First-principles data

formula, symmetry, case, measured, theory, volume [Å³ per atom]
nickel monosilicide (NiSi), Fm-3m, -, NiSi (Pnma): volume 12.09 Å³/atom (diffraction), GFN1-xTB (tight binding), 14.5
GeO2, P3121, at 6 GPa, GeO2 (P42/mnm) at ambient pressure: volume 9.20 Å³/atom (diffraction), PW91, 12.6